First-principles data

We ran DFT (LDA) on CdSnSSe in P4/mmm (P = 1 GPa) and found that its density of states within about 0.2 eV of the Fermi level is 0.179 states/eV per atom and its mean Fermi velocity is 7.765 10⁵ m/s.
When 1T-PtSe2 in P-3m1 (-4.5% biaxial strain in the (0001) plane, other dimensions held) is calculated with DFT-r2SCAN, the calculated band gap is 0.0 eV. In the lab, PtSe2 (1T, P-3m1) shows a band gap of 0.62 eV (film, bilayer, scanning tunneling spectroscopy).
We ran DFT-r2SCAN on W3Ge2Si4 in Fmm2 (+0.8% equibiaxial strain in (010)) and found that its calculated band gap is 0.0 eV.
When Ag6ZnTl in P4/mmm is calculated with rSCAN (remark: doubtful: the k-mesh, or the interpolation on it, may be too coarse), the density of states within about 0.2 eV of the Fermi level is 0.278 states/eV per atom.
When CsCl-type ZrRu (P = 2 GPa) is calculated with DFT-r2SCAN, the volume is 17 Å³/atom. When ZrRu (Pm-3m) at ambient pressure is measured, the volume is 17.21 Å³/atom (diffraction).
We ran DFT-PBE on SnC in R-3m and found that its density of states within about 0.2 eV of the Fermi level is 0.116 states/eV per atom.
We ran MACE-MPA-0 (machine-learned potential) on PbSnHfZrO6 in F-43m and found that its formation energy is -2.6 eV/atom.
When HfO2 in P42/nmc is calculated with DFT-PBE (remark: doubtful: the result may have an error that comes from the set-up or the analysis), the electron effective mass is 0.87 m_e.
When anatase TiO2 (-2% equibiaxial strain in (110)) is calculated with r2SCAN+rVV10, the energy relative to the unstrained cell is 7.151 meV/atom and the mean in-plane stress, positive in tension is -4.634 GPa.
When PbSi5C6 in P3m1 is calculated with DFT-PBE, the volume is 12 Å³/atom.
When Ti2N2O in Cmc2_1 (ε = -4.5% along [100], all other strain components zero) is calculated with vdW-DF, the energy relative to the unstrained cell is 13.68 meV/atom and the uniaxial stress, positive in tension is -5.398 GPa.
We ran DFT-PBEsol on Ca3AsPO8 in R3m and found that its lattice constant a is 5.370 Å, its lattice constant c is 18.70 Å, its density is 3.778 g/cm³ and its mean distance to the nearest neighbour is 1.776 Å.
When ordered PbTe0.5S0.5 in Fmmm is calculated with DFT-r2SCAN, the density is 8.174 g/cm³, the mean distance to the nearest neighbour is 3.082 Å, the lattice constant a is 7.775 Å, the lattice constant b is 10.56 Å, the lattice constant c is 11.37 Å and the mean distance from the Pb site to its first shell of neighbours is 3.394 Å.
When La2YLuO6 in P3m1 (-0.5% uniaxial strain parallel to [0001]) is calculated with DFT-PBE, the mean transverse strain is 0.117 %.
When SnGeTe2 in Cm is calculated with DFT-PBE, the energy relative to the C2/m order is -15.79 meV/atom.
We ran DFT-PBE on TaNb3P4 in C2/m (remark: doubtful: it includes the strain energy of another functional's geometry) and found that its formation energy is -0.6 eV/atom.
We ran DFT-PBE on MgFeO3 in R-3 and found that its density of states within about 0.2 eV of the Fermi level is 0.595 states/eV per atom, its spin polarisation near the Fermi level is -100 % and its largest spin moment on one atom is 1.701 μB.
When TiSiO4 in P2_1 (lattice fixed to that of GeSiO4) is calculated with DFT-r2SCAN (remark: doubtful), the electron effective mass is 4.38 m_e.
We ran DFT-PBE on ordered Cd0.5Zn0.5S0.5Se0.5 in Pmm2 (+0.8% uniaxial strain parallel to [001]) and found that its longest distance from Se to its first shell of neighbours is 2.655 Å and its mean transverse strain is -0.317 %.
When CsKHCl in P4mm (+1.2% uniaxial strain parallel to [001]) is calculated with SevenNet-l3i5 (machine-learned potential), the energy relative to the unstrained cell is 0.264 meV/atom and the uniaxial stress, positive in tension is 0.203 GPa.
When LiCuCl2 in R-3m (P = 9 GPa) is calculated with DFT-r2SCAN, the change in volume is -12.92 %.
We ran DFT-PBEsol on ordered GeS0.5Se0.5 in Pmn2_1 and found that its hole mass (harmonic mean over directions) is 0.299 m_e.
When L10 CoNi in P4/mmm is calculated with DFT-r2SCAN (remark: without LO-TO splitting), the highest zone-center phonon is 277 cm-1.
We ran DFT-PBEsol on brownmillerite Ba2In2O5 (-1% uniaxial strain parallel to [100]) and found that its lattice constant a is 16.36 Å, its lattice constant b is 6.170 Å, its lattice constant c is 5.978 Å, its density is 6.431 g/cm³, its mean distance to the nearest neighbour is 2.209 Å and its shortest distance from In to its first shell of neighbours is 2.039 Å. When Ba2In2O5 (Ima2) is measured, a = 16.754, b = 6.105, c = 5.973 Å (diffraction, on the paper's own axes).
When ordered Ge0.5Si0.5O2 in P2_1/c is calculated with rigid-ion Morse (force field), the volume is 9 Å³/atom.
When PtCu in Pm-3m is calculated with DFT-PBEsol, the density of states within about 0.2 eV of the Fermi level is 1.075 states/eV per atom and the mean Fermi velocity is 3.038 10⁵ m/s.
When Cs2TiF6 in P-3m1 (-1.2% uniaxial strain parallel to [1-100]) is calculated with PET-OMat-S+D3(BJ) (machine-learned potential), the volume is 19 Å³/atom. Experimentally, unstrained Cs2TiF6 (P-3m1) has a volume of 18.59 Å³/atom (295 K, diffraction).
We ran DFT (LDA) on ordered Cd0.5Hg0.5Br2 in C2/m (lattice fixed to that of CdHgCl4) and found that its calculated band gap is 1.8 eV.
We ran mBJ on PbCdSSe in P3m1 and found that its hole mass (harmonic mean over directions) is 0.791 m_e.
When GaN (+0.75% equibiaxial strain in (0001)) is calculated with PET-OMat-S (machine-learned potential), the volume is 12 Å³/atom. In the lab, unstrained GaN (P63mc) shows a volume of 11.52 Å³/atom (diffraction).
We ran SevenNet-l3i5 (machine-learned potential) on AlB7P8 in Imm2 (remark: doubtful: it includes the strain energy of another functional's geometry) and found that its formation energy is 0.2 eV/atom.
When ordered AlSb0.75P0.25 in P-43m is calculated with PET-OMAD-S (machine-learned potential), the volume is 27 Å³/atom.